Calculated properties

Formula, Symmetry, System, Theory, Remark, Result, experiment
monoclinic Nb3TiC2, "Cm, No. 8", -, DFT (PBEsol), doubtful, density of states within about 0.2 eV of the Fermi level 0.346 states/eV per atom, -
tetragonal ordered CdS0.5Te0.5, "P4/mmm, No. 123", -, DFT (PBE), -, lowest optical phonon at the zone centre (negative if imaginary) -65.48 cm⁻¹, -
cubic CaVO3, -, -, DFT (PBEsol), -, volume 10.6 Å³/atom, -
monoclinic AlB3N4, "Pm, No. 6", "ε_[100] = +2%, uniaxial", GLLB-SC, -, hole mass (harmonic mean over directions) 1.054 m_e, -
trigonal TaWS2Se2, "P3m1, No. 156", -, PBE+D3(BJ), -, energy of formation -0.85 eV/atom, -
cubic LuYOsZn, "F-43m, No. 216", -, DFT (PBEsol), -, density of states within about 0.2 eV of the Fermi level 0.535 states/eV per atom; mean Fermi velocity 5.328 10⁵ m/s; shear modulus (Hill average) 44.20 GPa; Young's modulus (Hill average) 117.3 GPa; elastic constant C11 154.3 GPa; elastic constant C12 92.56 GPa, -
hexagonal HfMn6Sn6, "P6/mmm, No. 191", -, DFT (PBEsol), -, lattice constant a 5.315 Å; lattice constant c 8.814 Å; density 9.399 g/cm³; mean distance to the nearest neighbour 2.699 Å; shortest distance from Mn to its first shell of neighbours 2.657 Å; longest distance from Mn to its first shell of neighbours 2.752 Å, "a = 5.449, c = 8.977 Å (300 K, neutron powder diffraction)"
orthorhombic Ir3Co5, "Cmm2, No. 35", -, DFT (PBE), -, calculated band gap 0.00 eV, -
trigonal ordered Mg0.25Zn0.75O, "P3m1, No. 156", -, DFT (PBEsol), doubtful, static permittivity 8.8, -
rhombohedral ordered Mg0.4Zn0.6S0.8Se0.2, "R3m, No. 160", "ε_[11-20] = +3%, uniaxial", DFT (PBE), -, "hole mass (harmonic mean over directions) 0.624 m_e; energy relative to the unstrained cell 3.905 meV/atom; uniaxial stress, positive in tension 1.944 GPa", -
rhombohedral InGaO3, "R-3, No. 148", (0001) in-plane biaxial strain of -0.5%, r2SCAN meta-GGA, -, "hole mass (harmonic mean over directions) 1.755 m_e; energy relative to the unstrained cell 0.769 meV/atom; mean in-plane stress, positive in tension -1.999 GPa", -
MoTe2, -, sheet, DFT (PBEsol), without LO-TO splitting, top optical phonon 295 cm-1, -